Simulation summary

r2SCAN meta-GGA predicts that the (110) surface of ZrCu2Cd (Fm-3m) has a WF of 4.08 eV. r2SCAN meta-GGA predicts that a rhombohedral Li3Mg5PbBi3(02-21) slab (R3m) (remark: may be polar) has a surface energy per unit area of 0.49 J/m2. band alignment in G0W0 (on r2SCAN's bands) gives a tetragonal CaLaAlO4(110) slab (I4mm) (remark: about 1.4 eV more on a face of like energy) a height of the G0W0 conduction band minimum above the proton reduction level at pH 7 of 2.06 eV. G0W0 from r2SCAN gives Ca3Si2O7 (Ima2) a smallest direct bandgap in single-shot GW (G₀W₀) with spin–orbit effects of 7.81 eV and a computed difference between the direct and fundamental band gaps (G0W0+SOC) of 0.05 eV. r2SCAN meta-GGA predicts that a rhombohedral Zr2Ti3Os(11-20) slab (R-3m) has a surface energy per unit area of 2.19 J/m2. r2SCAN+rVV10 gives tetragonal CaMg4Zn2 (P4_2/mnm) a D_calc of 2.88 g/cc, an energy above the convex hull of competing phases of 24 meV/atom, a cohesive energy of 1.95 eV per atom and a D(E_F) of 0.55 per eV per atom. DFT-LDA gives tetragonal Hf4TaN4 (I4/m) an incompressibility of 279 GPa. r2SCAN+rVV10 predicts that a hexagonal Ti5CuBi3(0001) slab (P6_3/mcm) has a WF of 3.54 eV. r2SCAN meta-GGA predicts that a neutral oxygen-site vacancy (V_{O}) in triclinic Li5Nb6O18 (P1) has a vacancy-induced Δμ_tot of -2 μ_B. RPBE gives the (0001) surface of FeRh4Ge2 (R-3m) an energy of hydrogen adsorption with the revised Perdew–Burke–Ernzerhof (RPBE) functional of 0.25 eV, an energy of sulfur adsorption with the revised Perdew–Burke–Ernzerhof (RPBE) functional of -0.699 eV and a hydrogen adsorption energy minus sulfur adsorption energy calculated with the RPBE functional of 0.95 eV. HSEsol gives cubic Hg27OS26 (F-43m) a computed E_g of 0.17 eV. r2SCAN meta-GGA gives the (0001) surface of NaGeN (P63mc) (remark: may be polar) a surface energy per unit area of 0.93 J/m2. r2SCAN+rVV10 predicts that rhombohedral LiPdSn2 (R3m) has a shear modulus G of 24 GPa and a modulus of elasticity of 64 GPa. r2SCAN meta-GGA predicts that a triclinic Sr5Al10Si14O48(001) slab (P1) has a surface energy per unit area of 1.32 J/m2. r2SCAN meta-GGA gives tetragonal Ca3Ti2O7 (I4/mmm) (remark: no self-trapped carrier was found) an energy gain on self-trapping of an excess electron of 0.00 eV. r2SCAN meta-GGA predicts that DyNi4As3 (P4/mmm) (remark: 4f levels left out) has a computed E_g of 0.00 eV. r2SCAN+rVV10 gives triclinic Ag24OsP7Te32 (P1) a V/N of 28.8 A^3/atom. self-consistent phonons (a learned potential corrected by r2SCAN, on DFT's structure as the potential relaxed it when warm) predicts that B3 ZnO (temperature: 300) has a SCPH lowest static phonon frequency of the superlattice at 300 K with an interatomic potential corrected to the r2SCAN level of 47 cm-1, a static-limit frequency of the lowest-lying mode that doubles the unit cell, from SCPH at 300 K with a machine-learned potential corrected to the r2SCAN level of 81 cm-1, a static frequency of the lowest Γ-point optical phonon at 300 K from SCPH with an r2SCAN-corrected potential of 373 cm-1, a static frequency of the softest zone-centre optic mode, when that mode is polar, from SCPH at 300 K using an r²SCAN-corrected interatomic potential of 373 cm-1, an anharmonicity measure σ including zero-point motion at 300 K from SCPH with an r2SCAN-corrected potential of 0.25 and a V(300 K) from SCPH with an ML potential corrected to r²SCAN of 11.89 A^3/atom. When ZnO (P63mc) is measured, the volume is 11.90 Å³/atom (298 K, diffraction). r2SCAN meta-GGA gives a chlorine interstitial defect (Cl_{i}) in trigonal Zn5Te4Se (P3m1) (remark: may include the filling of a band) an E_b of one added Cl atom of -1.05 eV. r2SCAN+U gives tetragonal Ti2VO4 (P4_322) a computed E_g of 1.15 eV. r2SCAN+rVV10 gives a chlorine interstitial defect (Cl_{i}) in rhombohedral Zn2TeSe (R3m) (remark: with the framework broken) an E_b of one added Cl atom of -0.89 eV. the study of a defect (r2SCAN, against HSE06's band edges) predicts that Pt on Bi's site in Bi3ScO6 (R-3) has an E_form (mid-gap Fermi level, growth conditions favoring the defect) of 1.13 eV. r2SCAN meta-GGA gives a tetragonal CaMg8Hg15Cd8S32(110) slab (I-4) a surface energy per unit area of 0.40 J/m2. r2SCAN meta-GGA gives orthorhombic Y2AlGe3 (Pnma) a shear modulus G of 45 GPa and a modulus of elasticity of 113 GPa. r2SCAN meta-GGA predicts that monoclinic NaCaSiO3(OH) (P2_1) has a formation enthalpy of -2.63 eV per atom. r2SCAN meta-GGA gives tetragonal Sc2MgGa2 (P4/mbm) a net magnetization of 0.00 μ_B/atom. r2SCAN meta-GGA predicts that monoclinic Hf2Zr2Co2In5 (P2/m) has a max. atomic moment of 1.01 μ_B, a J_s of 0.00 T, an absolute DOS spin polarization at E_F of 0.00 % and a magnetic energy difference ΔE = E_other − E_FM (lowest-energy other order) of -32 meV per magnetic atom. r2SCAN meta-GGA predicts that β-PbO2 (P42/mnm) (no spin) has a formation enthalpy of -0.96 eV per atom. In experiments on PbO2 (plattnerite, P42/mnm), the formation enthalpy is -277.4 kJ/mol (298.15 K). r2SCAN+U predicts that a monoclinic FeGa2(PO4)3(10-1) slab (C2) has an ionization potential (IP) of 7.97 eV. r2SCAN meta-GGA predicts that orthorhombic La2MoN3 (Immm) has a D_calc of 7.26 g/cc, an energy above the convex hull of competing phases of 39 meV/atom, a cohesive energy of 5.91 eV per atom and a D(E_F) of 0.45 per eV per atom. r2SCAN meta-GGA gives monoclinic In2Ge2O7 a V/N of 13.0 A^3/atom. In the lab, it shows a volume of 12.54 Å³/atom (diffraction). r2SCAN meta-GGA gives Cu2MgIn2S5 (I-42d) a net magnetization of 0.00 μ_B/atom.